DFT results

ZrScC4 (P6/mmm) / r2SCAN meta-GGA / volume: 8.8 Å³ per atom
SrB2S4 (Cccm) / BEEF-vdW / shear modulus (Hill average): 25.55 GPa / Young's modulus (Hill average): 63.85 GPa / energy relative to the R-3 structure: 4.49 meV/atom / Poisson's ratio (Hill average): 0.250 / longitudinal speed of sound in a polycrystal: 5.219 km/s
Zr3NbN (Pm-3m) / HSE06 hybrid DFT (remark: doubtful: it includes the strain energy of another functional's geometry) / energy of formation: -0.75 eV per atom
Li2Nb2Se3S (P3m1) / WC / hole mass (harmonic mean over directions): 0.662 m_e
Tl2CdSiS4 (I-42m) / GLLB-SC / calculated smallest direct gap: 2.361 eV
Ruddlesden-Popper Sr2TiO4 (I4/mmm), +1.5% biaxial strain in the (001) plane, other dimensions held / vdW-DF-cx / calculated smallest direct gap: 2.128 eV
C4H7BrINS2 (Cc), pressure: 6 GPa / r2SCAN+D3(BJ) / longest distance from H to its first shell of neighbours: 1.094 Å / change in volume: -19.81 %
BiNbO4 (Cmc21), -0.75% biaxial strain in the (001) plane / r2SCAN meta-GGA / volume: 13.7 Å³ per atom [measured: unstrained BiNbO4 (P-1): volume = 13.55 Å³/atom (diffraction)]
Pb5ZnSTe5 (P3m1), on the lattice of Hg5ZnSTe5 / DFT-LDA / density of states within about 0.4 eV of the Fermi level: 0.288 states/eV per atom
Ti6Co5Ir (Immm) / HSE06 hybrid DFT / density of states within about 0.4 eV of the Fermi level: 0.385 states/eV per atom / spin polarisation near the Fermi level: 58.92 % / largest spin moment on one atom: 1.786 μB
Rh2AgGe (Pm-3m) / BLYP / energy of formation: -0.08 eV per atom
Ta3W3Mo2 (Cmm2) / DFT (PBEsol) / energy of formation: -0.06 eV per atom
Fe2Si (P-3m1), (0001)-plane biaxial strain: +0.5% / HSE06 hybrid DFT / density of states within about 0.2 eV of the Fermi level: 0.344 states/eV per atom / spin polarisation near the Fermi level: -24.54 % / largest spin moment on one atom: 2.977 μB
C6H10INO2 (P-1) / r2SCAN+rVV10 / volume: 9.8 Å³ per atom [measured: volume = 10.57 Å³/atom (293 K, diffraction)]
Ta2MoSi5C8 (R3m) / PET-OMAD-S (machine-learned potential) / bulk modulus: 206 GPa
ScTaCoSi2 (C2/m), (010)-plane biaxial strain: -1% / r2SCAN meta-GGA / density of states within about 0.2 eV of the Fermi level: 0.584 states/eV per atom / energy relative to the unstrained cell: 3.021 meV/atom / mean in-plane stress, positive in tension: -3.307 GPa